Calculated properties

Y2ZnGeO6 (space group R3) by DFT (PBEsol) -> bulk modulus 129 GPa
RbAuSe (space group Cmcm) by WC -> calculated Eg (direct) 1.938 eV
K2PdTe2 (space group Immm) by DFT (r2SCAN) -> cell volume per atom 32.8 Å^3/atom
Pb3Ge2Se2Te3 (space group R3m) by hybrid DFT (HSE06) -> calculated bandgap 1.10 eV
LuBS3 (space group C2/m, #12), in the LaBS3 lattice by DFT (r2SCAN) -> mean nearest-neighbour distance 2.077 angstrom, average of the 8 shortest interatomic distances from the Lu site 2.985 angstrom
K3SbTe3 (space group R3m, #160) by DFT (PBEsol) -> hole effective mass mh* harmonically averaged over directions 0.688 m_0, modulus of rigidity (Hill average) 7.43 GPa, VRH-averaged elastic modulus E 18.86 GPa, c11 21.35 GPa, c12 5.73 GPa
Cu3AsS4 (space group P-43m), +2% biaxial strain in the (111) plane by DFT (PBEsol) -> calculated bandgap 0.00 eV [experiment: unstrained Cu3AsS4 (Pmn21): band gap 1.28 eV (powder, diffuse reflectance absorption edge)]
PdPtSi2 (space group Pmc21), on the lattice of CoPtSi2 by hybrid DFT (HSE06) -> electronic density of states near the Fermi level (within about 0.2 eV) 0.173 states/eV per atom
YZrNb2Ge2 (space group P4mm, #99) by BEEF-vdW -> formation enthalpy -0.62 eV/atom
WPt3 (space group Pm-3m) by DFT (r2SCAN) -> lowest q = 0 optical phonon frequency ν_opt (minus sign if imaginary) 95.89 cm^-1
cubic Mn2FeGa, (001) plane strained biaxially by -2% by HSE12 -> net spin moment 2.91 μB per atom [experiment: unstrained Mn2FeGa (tetragonal Heusler (D0_22-type), I4/mmm): saturation moment per atom 0.1775 μB (5 K, magnetometry)]
PtSnSeS2 (space group C2/m, #12), (010) plane strained biaxially by -2.25% by rVV10 -> cell volume per atom 24.4 Å^3/atom
CuAl4GaO8 (space group R3m, #160) by MACE-MPA-0 (machine-learned potential) -> modulus of rigidity (Hill average) 87.96 GPa, VRH-averaged elastic modulus E 230.0 GPa, highest zone-center phonon frequency of the computed cell 736.5 cm^-1, ΔH_mix relative to CuGa5O8 (F-43m) and CuAl5O8 (F-43m) 14.22 meV/atom, Poisson's ratio (Hill) 0.307, longitudinal acoustic velocity (polycrystalline average) 8.408 km/s
La2CoSn (space group R3m, #160) by DFT (PBEsol) (remark: without LO-TO splitting) -> top zone-centre optical mode 191 cm^-1
WReS3Te (space group P3m1), +2.25% shear strain between [0001] and [1-100] by r²SCAN+D3(BJ) -> electronic density of states near the Fermi level (within about 0.2 eV) 0.382 states/eV per atom, strain energy 0.425 meV/atom, τ 0.306 GPa
Si4C3Ge (space group I-42m), +0.5% uniaxial strain along [110] by PET-OMat-S (machine-learned potential) -> strain energy 0.270 meV/atom, uniaxial tensile stress (negative in compression) 1.413 GPa
CuLi (space group Pm-3m) by DFT (PBEsol) -> cell volume per atom 12.1 Å^3/atom
VRe2 (space group I4/mmm) by optB88-vdW -> cell volume per atom 14.4 Å^3/atom
Ti2TaAl3 (space group P2/m, #10) by DFT (PBEsol) -> bulk modulus 136 GPa
CuHg2ScSe4 (space group I-4, #82) by SevenNet-l3i5 (machine-learned potential) -> c44 16.54 GPa, Poisson's ratio (Hill) 0.379, longitudinal acoustic velocity (polycrystalline average) 3.154 km/s, polycrystalline shear wave velocity 1.394 km/s, Debye temperature ΘD from the average sound velocity 154.6 K
ScRhNiGa (space group F-43m, #216) by DFT (r2SCAN) -> electronic density of states near the Fermi level (within about 0.2 eV) 0.730 states/eV per atom, Fermi velocity averaged over the Fermi surface 3.919 10⁵ m/s, polarization-averaged intraband plasma energy 5.280 eV, ρ × λ (directional average) 8.877 10⁻¹⁶ Ω m²
Sc2V2O7 (space group C2/m, #12) by DFT (PBEsol) -> formation enthalpy -2.98 eV/atom
Ta2MoSe4Te2 (space group P3m1, #156), uniaxially strained by -3.6% along [11-20], zero transverse strain by optB88-vdW -> calculated bandgap 0.00 eV
KLaO2 (space group P6_3/mmc, #194) by HSE06+BSE (remark: doubtful) -> binding energy of the lowest zero-momentum exciton 0.806 eV, excitation energy of the lowest-lying bright excitonic state 4.469 eV, 589 nm refractive index with excitonic contributions included 1.947